Calculated properties

rock-salt HfN (Fm-3m, no. 225) by LDA → DOS within ~0.4 eV of EF 0.292 states/eV per atom, isotropic shear modulus μ (Hill approximation) 178.9 GPa, Hill-averaged Young's modulus 448.6 GPa, elastic modulus C11 693.8 GPa, elastic modulus C12 107.9 GPa, elastic modulus C44 127.2 GPa [observed: shear modulus 141 GPa (isotropic average), Young's modulus 420 GPa (ceramic, 298 K, stoichiometric, porosity unknown), C11 679 GPa (rock salt), C12 119 GPa (rock salt), C44 150 GPa (295 K, neutron scattering)]
GeSiO4 (C2), (100) surface, 4.2 Å film by HSE06@PBE → VBM depth below vacuum 9.55 eV
Sr3Ca2O5 (C2/m, no. 12), (010) facet, 3.5 Å film by PBE → VBM depth below vacuum 2.79 eV
PtPdSi2 (Pmc21, no. 26) by optB86b-vdW → DOS within ~0.2 eV of EF 0.241 states/eV per atom
ZnGa2S4 (I-42m), (101) surface, 18.6 Å film by PBE (remark: doubtful: it includes the strain energy of another functional's geometry) → surface formation energy 0.54 J/m²
Ru2Pt (R32, no. 155) by rSCAN → DOS within ~0.4 eV of EF 1.126 states/eV per atom
Zn5S4Se (R3m, no. 160), Ga replacing Zn (site 4 of 5), 1 in 20 by PBEsol → a 3.834 Å, lattice parameter c 47.31 Å, average distance from the impurity site to the 4 nearest atoms 2.461 Å, relative change in volume per atom 1.163 %
breithauptite (NiSb) (P63/mmc), (11-20) surface, 5.9 Å film by PBEsol → vacuum work function 4.62 eV
MgS (P63mc, no. 186), (10-10) facet, 6.9 Å film by PBE0@PBE → VBM depth below vacuum 7.33 eV
FeW3 (Fm-3m, no. 225) by PBEsol → elastic modulus C12 226.6 GPa, elastic modulus C44 139.9 GPa, maximum local spin moment 1.846 μ_B, VRH Poisson's ratio 0.319, longitudinal sound velocity vl (polycrystalline) 5.085 km/s, transverse wave speed cT in a polycrystalline solid 2.620 km/s
Fe2AlB2 (Cmmm), (100) surface, 4.3 Å film by PBEsol → vacuum work function 4.78 eV
ScNbSe4 (P2/m, no. 10), nanosheet, 2 layers by r2SCAN → vacuum work function 5.85 eV
SnSSe (Cm, no. 8) by PET-MAD-S 1.6+D3(BJ) (machine-learned potential) → cell volume per atom 24.5 Å3/atom
Ga6PAs5 (Cm, no. 8), (010) facet, 18.2 Å film by PBE+D3(BJ) → VBM depth below vacuum 4.94 eV
CuGaI4 (C2/m, no. 12) by PET-OMat-S+D3(BJ) (machine-learned potential) → cell volume per atom 30.0 Å3/atom [observed: CuGaI4 (I-4): volume 35.91 Å³/atom (diffraction)]
Ni2GaSb (Pmn21) by PBE (remark: doubtful: it includes the strain energy of another functional's geometry) → enthalpy of formation -0.24 eV atom⁻¹
sulvanite-type Cu3TaSe4 (P-43m, no. 215) by r2SCAN → cell volume per atom 22.7 Å3/atom
CoNi2Si6 (P-3m1), neutral Ni-on-Si antisite (next to 1 Co and 3 Ni), 36-atom cell by PBEsol → DOS within ~0.4 eV of EF 0.272 states/eV per atom
PbSn4Se5 (I4/mmm, no. 139), (100) facet, 8.5 Å film by PBE → electron affinity χ 3.77 eV
sphalerite (ZnS), (110) facet, 7.7 Å film by HSE06@PBE → calculated band gap Eg 3.52 eV [observed: bulk ZnS (zinc blende, F-43m): band gap 3.68 eV (direct, bulk)]
rock-salt InP (Fm-3m, no. 225), (110) facet, 9.7 Å film by revPBE → vacuum work function 4.46 eV [observed: InP (F-43m): work function 4.65 eV ((110) face)]
InCu3O2 (R-3m, no. 166), (0001) facet, 13.1 Å film by WC → calculated min. direct gap 0.426 eV
MoNiSi (F-43m, no. 216), (110) facet, 4.0 Å film by PBE → vacuum work function 4.60 eV
Nb5Te4 (I4/m, no. 87), neutral Te vacancy, 27-atom cell, Te-rich by PET-OMat-S (machine-learned potential) → defect formation enthalpy ΔHf 3.06 eV
PbSi4Ge5 (I-4m2, no. 119), C replacing Ge (site 1 of 3), 1 in 25 by PET-OMat-S (machine-learned potential) → substitution energy 1.45 eV
Sb4S3Te3 (P1, no. 1) by PBE+D3(BJ) → a 4.079 Å, lattice constant b 7.031 Å, lattice parameter c 10.01 Å, ρ 5.753 g/cm³, average distance from each atom to its closest neighbor 2.762 Å, mean nearest-neighbour (NN) distance of sulfur for a coordination number of 3 2.702 Å
Sn4As3 (R-3m) by PBEsol → a 4.084 Å, lattice parameter c 35.83 Å [observed: a = 4.09, c = 36.06 Å (laitakarite type)]
Ge4N4OS (Cm), neutral N vacancy (site 2 of 2), 30-atom cell, from the pure elements by PET-OMat-S (machine-learned potential) → defect formation enthalpy ΔHf 2.42 eV
thortveitite-type Cd2As2O7, (110) facet, 16.4 Å film by PBEsol+D3(BJ) → VBM depth below vacuum 7.11 eV
Bi6Te5Se (P3m1, no. 156), neutral N interstitial, 36-atom cell, from the pure elements by MACE-MPA-0+D3(BJ) (machine-learned potential) → defect formation enthalpy ΔHf 2.10 eV
GeSi5N8 (Pm, no. 6), neutral Si vacancy (site 4 of 5), 28-atom cell, from the pure elements by r2SCAN → defect formation enthalpy ΔHf 11.84 eV
θ-TaN (P-6m2), (11-20) surface, 7.3 Å film by PW91 → DOS within ~0.2 eV of EF 0.517 states/eV per atom